Computed values

With r2SCAN+U+rVV10, we obtain for Zn5O2(AsO4)2 (P-1) a formation enthalpy of -1.59 eV atom⁻¹.
Calculations on trigonal S (P3221) with r2SCAN+rVV10 yield a formation enthalpy of 0.02 eV atom⁻¹. Measurements on S (monoclinic β, P21/c) find a formation enthalpy of 0.3 kJ/mol (relative to rhombic sulfur).
With DFT (r2SCAN), we obtain for cubic Ce6Mg23Si (Fm-3m) a formation enthalpy of -0.13 eV atom⁻¹.
With DFT (r2SCAN), we obtain for tetragonal GaRh2Zr (I4/mmm) a formation enthalpy of -0.94 eV atom⁻¹.
With DFT (r2SCAN), we obtain for orthorhombic Al6Mn (Cmcm) a formation enthalpy of -0.12 eV atom⁻¹. In experiments on it, the formation enthalpy is -86.65 kJ/mol.
With r2SCAN+U, we obtain for monoclinic Ba2CoO7Si2 (C2/c) a formation enthalpy of -3.00 eV atom⁻¹.
Calculations on orthorhombic CaNi2O6Pr (Pmn21) with DFT (r2SCAN) yield a formation enthalpy of -2.14 eV atom⁻¹.
Calculations on tetragonal S2Sr (I4/mcm) with r2SCAN+rVV10 yield a formation enthalpy of -1.66 eV atom⁻¹.
With r2SCAN+rVV10, we obtain for tetragonal MgSbY (I4/mmm) a formation enthalpy of -0.87 eV atom⁻¹.
With DFT (r2SCAN), we obtain for orthorhombic C3VZr2 (Immm) a formation enthalpy of -0.70 eV atom⁻¹.
With DFT (r2SCAN), we obtain for β-GaHO2 a formation enthalpy of -1.70 eV atom⁻¹. Experimentally, GaHO2 (Pnma) has a formation enthalpy of -705.1 kJ/mol (powder, from solubility measurements and heat-capacity entropy).
With r2SCAN+rVV10, we obtain for monoclinic CoC5H5O4NS·3H2O (P21) a formation enthalpy of -0.73 eV atom⁻¹.